PET-OMat-S (machine-learned potential) predicts that thortveitite-type Lu2Si2O7 (+2.4% strain along [100], no Poisson relaxation) has an energy relative to the unstrained cell of 6.488 meV/atom and a uniaxial stress, positive in tension of 6.674 GPa.
WC predicts that Si3C5 (space group P-43m) (-2.25% biaxial strain in the (001) plane) has an energy relative to the unstrained cell of 17.03 meV/atom and a mean in-plane stress, positive in tension of -12.71 GPa.
LDA+U predicts that SbVAs2F2 (space group No. 187) (in the unit cell of SbNbAs2F2) has a density of states within about 0.2 eV of the Fermi level of 0.429 states/eV per atom.
PBEsol gives TiMoN2 (space group P-6m2) (+1.6% biaxial strain in the (0001) plane) a density of states within about 0.2 eV of the Fermi level of 0.379 states/eV per atom, a mean Fermi velocity of 1.988 10⁵ m/s, an energy relative to the unstrained cell of 11.29 meV/atom and a mean in-plane stress, positive in tension of 11.50 GPa.
PET-OMAD-S (machine-learned potential) gives TaWAs2 (space group No. 25) (-1.5% strain along [001], no Poisson relaxation) an energy relative to the unstrained cell of 2.955 meV/atom and a uniaxial stress, positive in tension of -3.919 GPa.
r2SCAN predicts that Sr3HfTiO7 (space group No. 107) ((110) plane strained biaxially by +2%) has a strain normal to the (110) plane of -1.315 %.
HSE06@PBE predicts that Ge2O3 (space group No. 14) has a calculated smallest direct gap of 2.900 eV.
GW (G₀W₀@PBE) predicts that MgBe3O4 (space group No. 156) has a calculated smallest direct gap of 7.242 eV.
LAK gives BaPtSb (space group P-6m2) (remark: doubtful: it includes the strain energy of another functional's geometry) a formation energy of -1.1 eV per atom.
PBE predicts that SrPdZnGe2 (space group I-4m2) (+3% uniaxial strain along [100], other dimensions held) has a mean distance to the nearest neighbour of 2.740 Å, a shortest distance from Zn to its first shell of neighbours of 2.576 Å and a longest distance from Zn to its first shell of neighbours of 2.631 Å.
r2SCAN gives Ni2Tl3O4 (space group No. 70) a largest spin moment on one atom of 1.680 μB.
SevenNet-0 (machine-learned potential) predicts that C40 CrSi2 (space group P6222) (+2% uniaxial strain along [0001]) (remark: without LO-TO splitting) has a highest zone-center phonon frequency of 340 cm⁻¹. As measured, CrSi2 (P6222) has a highest zone-centre phonon of 456 cm⁻¹ (the highest Raman-active mode, at 295 K, by Raman spectroscopy, on a single crystal).
MACE-MPA-0 (machine-learned potential) gives HfNb3Si3Ge (space group No. 6) a shear modulus (Hill average) of 86.56 GPa, a Young's modulus (Hill average) of 224.2 GPa, a Poisson's ratio (Hill average) of 0.295, a longitudinal speed of sound in a polycrystal of 6.128 km/s, a transverse speed of sound in a polycrystal of 3.303 km/s and an elastic Debye temperature of 435.0 K.
PBE+D3(BJ) gives Mo2SSe2Te (space group P3m1) (+4.5% shear strain between [11-20] and [0001]) an energy relative to the unstrained cell of 2.707 meV/atom and a shear stress of 0.893 GPa.
LDA gives BaSrNb2O6 (space group P4/mmm) (at 10 GPa) a density of states within about 0.2 eV of the Fermi level of 0.240 states/eV per atom.
PBE gives HfSiC2 (space group No. 156) a volume of 13 Å³ per atom.
PBEsol gives ScGaO3 (space group No. 155) (under 8 GPa pressure) a volume of 10 Å³ per atom.
PBE0@PBE predicts that HfSnCl8 (space group No. 3) has a calculated smallest direct gap of 4.513 eV.
PBEsol gives In6Al2P7As (space group No. 156) a formation energy of -0.3 eV per atom.
r2SCAN predicts that Mn2Co3Ni3 (space group No. 25) (applied [100]–[001] shear of +4.5%) has a density of states within about 0.2 eV of the Fermi level of 0.723 states/eV per atom, a spin polarisation near the Fermi level of -32.69 % and a largest spin moment on one atom of 3.347 μB.
SevenNet-0 (machine-learned potential) gives Zn2SnGeO6 (space group R3) (-1.5% biaxial strain in the (10-10) plane) an energy relative to the unstrained cell of 4.415 meV/atom and a mean in-plane stress, positive in tension of -4.394 GPa.
PBE predicts that rhombohedral LiNbO3 (space group No. 161) (under uniaxial strain of +2.4% in the [11-20] direction) has a lowest optical phonon at the zone centre (negative if imaginary) of 139.2 cm⁻¹.
LDA predicts that a free-standing 2D crystal of HfZrAs2I2 has an electron affinity of 4.0 eV.
r2SCAN predicts that RbNbF3 (space group No. 221) (remark: doubtful: a missing or small moment may come from starting with too little spin, or none) has a density of states within about 0.4 eV of the Fermi level of 0.994 states/eV per atom.